Calculated properties

## orthorhombic TaW₃ in Ama2
SevenNet-l3i5 (machine-learned potential) results
remark: without LO-TO splitting
highest zone-center phonon frequency: 217 cm⁻¹

## tetragonal InZnNbHf in P4mm
r²SCAN results
remark: without LO-TO splitting
highest zone-center phonon frequency: 222 cm⁻¹

## rhombohedral Al₂ZnGeO₆ in R3
PBEsol results
remark: without LO-TO splitting
highest zone-center phonon frequency: 705 cm⁻¹

## Cd4SSe2Te in R3m
SevenNet-l3i5 (machine-learned potential) results
remark: without LO-TO splitting
highest zone-center phonon frequency: 193 cm⁻¹

## chalcopyrite CuAlS2 in I-42d, -1.5% biaxial strain in the (110) plane
r²SCAN results
remark: without LO-TO splitting
highest zone-center phonon frequency: 453 cm⁻¹
experimental value: unstrained CuAlS2 (I-42d): highest zone-centre phonon = 446 cm⁻¹ (single crystal, 300 K, Raman scattering)

## rhombohedral AlIn₃PAs₃ in R3m, +3% uniaxial strain along [1-100], other dimensions held
MACE-MPA-0 (machine-learned potential) results
remark: without LO-TO splitting
highest zone-center phonon frequency: 320 cm⁻¹

## cinnabar-type HgTe
PBEsol results
remark: without LO-TO splitting
highest zone-center phonon frequency: 165 cm⁻¹
experimental value: HgTe (zinc blende, F-43m): highest zone-centre phonon = 116 cm⁻¹ (film, 1.5 K, resonant Raman scattering)

## rhombohedral WC₂ in R3̄m, on the lattice of WB2
PBEsol results
remark: without LO-TO splitting
highest zone-center phonon frequency: 782 cm⁻¹

## tetragonal Cd₅S₃Te₂ in I4̄m2
PET-OMAD-S+D3(BJ) (machine-learned potential) results
remark: without LO-TO splitting
highest zone-center phonon frequency: 284 cm⁻¹

## rhombohedral In₂Sc₂O in R3̄m
MACE-MPA-0 (machine-learned potential) results
remark: without LO-TO splitting
highest zone-center phonon frequency: 313 cm⁻¹

## monoclinic AgHTe in P2₁/m, on the lattice of NaHTe
PBEsol results
remark: without LO-TO splitting
highest zone-center phonon frequency: 1771 cm⁻¹

## cubic NiCoSrBaO₆ in F4̄3m
HSE06 results
remark: doubtful; without LO-TO splitting
highest zone-center phonon frequency: 541 cm⁻¹

## monoclinic VNO in P2₁/c
PET-OMAD-S (machine-learned potential) results
remark: without LO-TO splitting
highest zone-center phonon frequency: 772 cm⁻¹

## ZrSn2GeO8 in I-4
PBEsol0 results
remark: without LO-TO splitting
highest zone-center phonon frequency: 783 cm⁻¹

## monoclinic BaAs₂P in C2/m
r²SCAN results
remark: without LO-TO splitting
highest zone-center phonon frequency: 421 cm⁻¹

## trigonal Hg₂Zn₂Se₃Te in P3m1, on the lattice of Cd2Hg2Se3Te
r²SCAN results
remark: without LO-TO splitting
highest zone-center phonon frequency: 190 cm⁻¹

## ZB GaAs
PET-OMat-S (machine-learned potential) results
remark: without LO-TO splitting
highest zone-center phonon frequency: 252 cm⁻¹
experimental value: highest zone-centre phonon = 269.1 cm⁻¹ (polycrystal, 295 K, micro-Raman)

## cubic Rb₃OI in Pm3̄m
PBEsol results
remark: without LO-TO splitting
highest zone-center phonon frequency: 160 cm⁻¹

## cubic RhNaRb₂F₆ in Fm3̄m
PET-OMat-S+D3(BJ) (machine-learned potential) results
remark: without LO-TO splitting
highest zone-center phonon frequency: 529 cm⁻¹

## rock salt CdO, -2.4% uniaxial strain along [001], other dimensions held
PET-OMat-S (machine-learned potential) results
remark: without LO-TO splitting
highest zone-center phonon frequency: 297 cm⁻¹
experimental value: unstrained CdO (rocksalt, Fm-3m): highest zone-centre phonon = 262 cm⁻¹ (infrared measurements)

## monoclinic MgGeO₃ in P2₁/m, +2.4% biaxial strain in the (001) plane
r²SCAN+D3(BJ) results
remark: without LO-TO splitting
highest zone-center phonon frequency: 846 cm⁻¹
experimental value: unstrained MgGeO3 (R-3): highest zone-centre phonon = 719 cm⁻¹ (powder, 293 K, Raman spectroscopy)

## CoGe in Pnma, -3% biaxial strain in the (010) plane
PET-OMAD-S (machine-learned potential) results
remark: without LO-TO splitting
highest zone-center phonon frequency: 309 cm⁻¹

## orthorhombic AlSc₃Si₂ in Immm
PBEsol results
remark: without LO-TO splitting
highest zone-center phonon frequency: 375 cm⁻¹

## tetragonal IrLaSi in P4/nmm
PET-OMat-S (machine-learned potential) results
remark: without LO-TO splitting
highest zone-center phonon frequency: 372 cm⁻¹

## cubic CdSiF₆ in Fm3̄m, at 16 GPa
r²SCAN results
remark: doubtful: two programs disagree under PBEsol; without LO-TO splitting
highest zone-center phonon frequency: 852 cm⁻¹

## WGeSi in I4mm
HISS results
remark: without LO-TO splitting
highest zone-center phonon frequency: 405 cm⁻¹

## trigonal Bi₂MgO₆ in P3̄1m
PBEsol results
remark: without LO-TO splitting
highest zone-center phonon frequency: 552 cm⁻¹

## rhombohedral TaLaCa₂O₆ in R3̄
r²SCAN results
remark: without LO-TO splitting
highest zone-center phonon frequency: 764 cm⁻¹

## SiBiTe3 in R-3
LDA results
remark: without LO-TO splitting
highest zone-center phonon frequency: 496 cm⁻¹

## monoclinic TlBr₂I in C2/m
r²SCAN+rVV10 results
remark: without LO-TO splitting
highest zone-center phonon frequency: 166 cm⁻¹

## rhombohedral MgCaAsCl in R3̄m
MACE-MPA-0+D3(BJ) (machine-learned potential) results
remark: without LO-TO splitting
highest zone-center phonon frequency: 293 cm⁻¹

## tetragonal HfTiPb₂O₆ in P4mm
PBEsol results
remark: without LO-TO splitting
highest zone-center phonon frequency: 775 cm⁻¹